First-principles data

rhombohedral Al7P4As2Sb (R3m), v(P)[0] (site 3 of 4), 56-atom cell; EV93; calculated gap between filled and empty levels 0.000 eV
tetragonal Sn2AlLa9 (P4/mmm), v(La)[0] (site 2 of 4), 24-atom cell, from the pure elements; MS-PBEl (remark: doubtful: it includes the strain energy of another functional's geometry); formation energy 1.3 eV
tetragonal InS (I4/mcm); DFT-PBEsol; calculated band gap 0.0 eV [measured: InS (Pnnm): band gap = 1.9 eV (single crystal, 300 K, optical measurements)]
tetragonal Al3Cu2Ir (P4/mmm), N(i)[0], 24-atom cell; r²SCAN-L; density of states within about 0.4 eV of the Fermi level 0.280 states/eV per atom
trigonal Nb10Ge7 (P-31m), v(Nb)[0] (site 1 of 3), 34-atom cell; DFT-PBEsol; density of states within about 0.4 eV of the Fermi level 0.523 states/eV per atom
Mg4ZnIn5 (P4/mmm); DFT-PBEsol; lattice constant a 3.175 Å; lattice constant c 21.70 Å; density 5.592 g/cm³; mean distance to the nearest neighbour 3.105 Å; shortest distance between two atoms 3.026 Å
Ag4Zn2Sn2S2Te5I (P1), far pair; MS0; calculated gap between filled and empty levels 0.100 eV
monoclinic Hf4O (C2/c); DFT-r2SCAN; density of states within about 0.4 eV of the Fermi level 0.528 states/eV per atom
rhombohedral Cu2AgCo2 (R-3m), Mg(Ag), 1 in 7; DFT-PBEsol; density of states within about 0.4 eV of the Fermi level 0.633 states/eV per atom; spin polarisation near the Fermi level -49.11 %; largest spin moment on one atom 1.661 μB
trigonal Zn8MoTa3 (P3m1), v(Zn)[0] (site 4 of 4), 36-atom cell, from the pure elements; DFT (LDA) (remark: doubtful: it includes the strain energy of another functional's geometry); formation energy 2.6 eV
monoclinic ordered Sn1.5Si1.5N4 (C2), v(N)[0] (site 3 of 4), 28-atom cell; DFT-HSE06; largest shift of a host atom 0.366 Å
ordered WSe0.5Te1.5, Sb(Te) (site 1 of 3) in a sheet, 1 in 18; DFT-r2SCAN; calculated widest gap near the Fermi level 1.101 eV; calculated gap between filled and empty levels 0.000 eV